Calculated properties

## filled skutterudite Fe4P12Pr
OFR2 results
shear modulus (isotropic average): 124 GPa
isotropic modulus of elasticity E: 297 GPa
Poisson's ratio (polycrystalline average): 0.196
elastic stiffness coefficient c11: 340 GPa
elastic stiffness coefficient c12: 74.6 GPa
elastic stiffness coefficient c13: 74.6 GPa

## kalininite (Cr2S4Zn)
HSE06+D3 results
remark: D3 may have made this false
magnetic moment per atom: 0.9 μB per atom
experimental value: saturation moment per atom 0.8571 μB (single crystal, in a saturating field, 1.5 K, pulsed-field magnetisation)